Computed values

Crystal	Symmetry	System	Theory	Remark	Result	measured
Ag4TiTe4	I-42m	-3% biaxial strain in the (110) plane	HSE06 hybrid DFT	-	theoretical smallest direct gap 1.877 eV; energy relative to the unstrained cell 11.37 meV/atom; mean in-plane stress, positive in tension -2.112 GPa	-
Li2CuBi	F-43m, No. 216	-	HSE06 hybrid DFT	doubtful	theoretical smallest direct gap 0.212 eV	-
Ti4Pt4GeSi3	I-42m	-	HSE06 hybrid DFT	-	theoretical smallest direct gap 1.698 eV	-
Cd3ZnSeTe3	Pmm2, No. 25	-	OFR2	-	theoretical smallest direct gap 0.887 eV	-
3R-MoTe2	R3m, No. 160	-	r²SCAN+rVV10	-	theoretical smallest direct gap 1.147 eV	MoTe2 (P63/mmc): smallest direct gap 1.06 eV (roughly, as the A exciton's energy, at an unstated temperature, by spectroscopic ellipsometry, on exfoliated multilayer flakes)
ScIn2AlN4	Cmmm	-	DFT (PBEsol)	-	theoretical smallest direct gap 1.071 eV	-
Ca4Zr3PbO12	Im-3m, No. 229	-	evGW0@PBEsol	-	theoretical smallest direct gap 4.318 eV	-
Li2BaTiO4	I-42m, No. 121	-0.75% uniaxial strain along [001]	HSE06 hybrid DFT	-	theoretical smallest direct gap 6.298 eV	-
InAl2N3	P3m1, No. 156	-	HSE06 hybrid DFT	-	theoretical smallest direct gap 2.141 eV	-
Rb2GeClBr3	Immm, No. 71	-	BEEF-vdW	-	theoretical smallest direct gap 1.629 eV	-
BiAsSe3	R3m, No. 160	at 2 GPa	sX-LDA	-	theoretical smallest direct gap 0.392 eV	-
O1-NiO2	P-3m1	+1.5% uniaxial strain along [1-100], other dimensions held	DFT-LDA	-	theoretical smallest direct gap 0.950 eV	-
MgP4	P21/c, No. 14	-	SCAN0	-	theoretical smallest direct gap 2.177 eV	-
CuBS2	I-42d	+3% uniaxial strain along [001]	AM05	-	theoretical smallest direct gap 1.864 eV	unstrained CuBS2 (I-42d): band gap 3.61 eV (powder, UV-Vis diffuse reflectance)
AlIn3N2PAs	P1	-3% uniaxial strain along [001], other dimensions held	M08-SO	-	theoretical smallest direct gap 3.151 eV	-
NaGeSb	P63mc, No. 186	-	HSE06 hybrid DFT	-	theoretical smallest direct gap 0.983 eV; hole mass (harmonic mean over directions) 0.305 m_e	-